Crystal; Space group; System; Functional; Remark; Result; experiment
MoAlSb; -; (100) thin film, thickness t ≈ 9 Å; DFT-LDA; -; work function 4.32 eV; -
MgScAu₄Zn₂; #166; neutral Mg antisite on the Zn site (Mg_Zn), 32 atoms per supercell; r²SCAN; -; "mean outward shift of the defect site's first shell of neighbours -0.003 Å; largest shift of a host atom 0.232 Å"; -
Ti2C; I41/amd; Fe substituting for Ti, 1 in 16; PET-OMat-S (machine-learned potential); -; substitution energy 1.38 eV; -
GeO₂; #46; -; DD-r2SCANH; -; "calculated widest gap near the Fermi level 8.766 eV; calculated gap between filled and empty levels 8.766 eV"; GeO2 (rutile, P42/mnm): band gap 4.6 eV
(1 0 1) TaCo₄Al₅ surface; #123; 11.1-Å-thick slab; GGA-PBEsol; -; work function 4.15 eV; -
Hf₂S₃Se; #11; neutral H in an interstitial position (Hᵢ), relative to the pure elements, supercell of 24 atoms; BEEF-vdW; doubtful: it includes the strain energy of another functional's geometry; formation energy 1.06 eV; -
(1 0 0) LiFeN surface; #31; 5.7-Å-thick slab; DFT-LDA; -; net magnetic moment 0.30 μB per atom; -
Sb₆S₄Te₅; #8; two-dimensional (2D) nanosheet, N = 2 layers; r2SCAN+D3(BJ); -; hole mass (harmonic mean over directions) 0.691 m_e; -
Y₃Zn₂Al₃; #63; -; r2SCAN+SOC; -; density of states within about 0.4 eV of the Fermi level 0.629 states/eV per atom; -
Ba₂LaZrO₆; #12; neutral Zr antisite on the Ba site (Zr_Ba), 30 atoms per supercell; HSE12s; -; density of states within about 0.4 eV of the Fermi level 0.508 states/eV per atom; -
Sr₅Ag₂Zn; #69; substitutional K impurity at the Sr site (K_Sr) (9-fold site), site fraction 1/20; r²SCAN; -; density of states within about 0.4 eV of the Fermi level 0.717 states/eV per atom; -
AlPSiS; -; two-dimensional (2D) nanosheet; WC; doubtful; electron affinity 4.20 eV; -
(112̄0) PbRuTeO₆ surface; #149; 10.5-Å-thick slab; GGA-PBEsol; -; "mean distance to the nearest neighbour 1.937 Å; distance between the film's outermost nuclei 10.43 Å; shortest distance between two atoms 1.672 Å"; -
(1 0 0) Ba₃IrO₇ surface; #127; 7.8-Å-thick slab; GGA-PBEsol; -; work function 4.68 eV; -
Ba₂Ir₃O₈; #12; -; DFT-LDA; -; calculated band gap 0.00 eV; -
EuRhAl₄Si₂; #123; -; GGA-PBEsol; -; "lattice constant a 4.143 Å; lattice constant c 8.198 Å"; a = 4.176, c = 8.289 Å (single crystal, 295 K, single-crystal X-ray diffraction)
Ba2Ag2AsSb; P-6m2; Si substituting for As, 1 in 4; MACE-MPA-0 (machine-learned potential); -; substitution energy 1.55 eV; -
TiV2Ru; F-43m; (110) surface, 6.4 Å film; GGA-PBEsol; -; work function 4.64 eV; -
(0 1 0) In₂Ga₃N₃As₂ surface; #8; 7.2-Å-thick slab; HISS; -; electron affinity 3.86 eV; -
RuCo₂NiAl₄; #5; substitutional Cu impurity at the Ni site (Cu_Ni), site fraction 1/4; GGA-PBEsol; -; "density of states within about 0.4 eV of the Fermi level 0.408 states/eV per atom; net spin moment of the cell 0.058 μB; largest spin moment on one atom 0.148 μB"; -
ScCr2Ga4; I4/mmm; -; PBEsol+DMFT; -; "largest lasting moment of a d shell in the paramagnet 0.679 μB; largest instantaneous moment of a d shell 2.157 μB; mass enhancement of the quasiparticles 1.617"; -
ScTiSnN; P63mc; (11-20) surface, 7.9 Å film; DFT-LDA; -; density of states within about 0.2 eV of the Fermi level 0.588 states/eV per atom; -
Ni6Cu5Al; Immm; (001) surface, 5.3 Å film; HSE; -; density of states within about 0.2 eV of the Fermi level 0.501 states/eV per atom; -
(0001) CrAl₃ surface; #194; 6.8-Å-thick slab; WC; -; "density of states within about 0.2 eV of the Fermi level 0.698 states/eV per atom; spin polarisation near the Fermi level -9.74 %; largest spin moment on one atom 2.217 μB"; -
La₄ZrSc₃Bi₂Sb₂; #5; -; GGA-PBEsol; -; "density of states within about 0.4 eV of the Fermi level 1.366 states/eV per atom; highest zone-centre vibration of the computed cell 227.0 cm⁻¹"; -
(112̄0) Zr₂S₃ surface; #148; 6.1-Å-thick slab; GGA-PBEsol; -; work function 4.39 eV; -
ScAg₃Zn₂; #194; -; HSE; -; density of states within about 0.4 eV of the Fermi level 0.410 states/eV per atom; -
(112̄0) NiSiP₂ surface; #156; 3.4-Å-thick slab; r²SCAN; -; "mean distance to the nearest neighbour 2.132 Å; distance between the film's outermost nuclei 2.127 Å; shortest distance between two atoms 2.105 Å"; -
(101̄0) YAgAl surface; #189; 18.6-Å-thick slab; vdW-DF3-opt2; -; density of states within about 0.2 eV of the Fermi level 0.718 states/eV per atom; -
Hf₂Rh₆C; #225; -; HSE; -; calculated band gap 0.00 eV; -
(101̄0) Y₃Ir₂AgIn₃ surface; #189; 13.1-Å-thick slab; r²SCAN; doubtful; density of states within about 0.2 eV of the Fermi level 0.541 states/eV per atom; -
Y₃Cu₄Si₂; #12; -; r2SCAN+SOC; -; density of states within about 0.2 eV of the Fermi level 0.383 states/eV per atom; -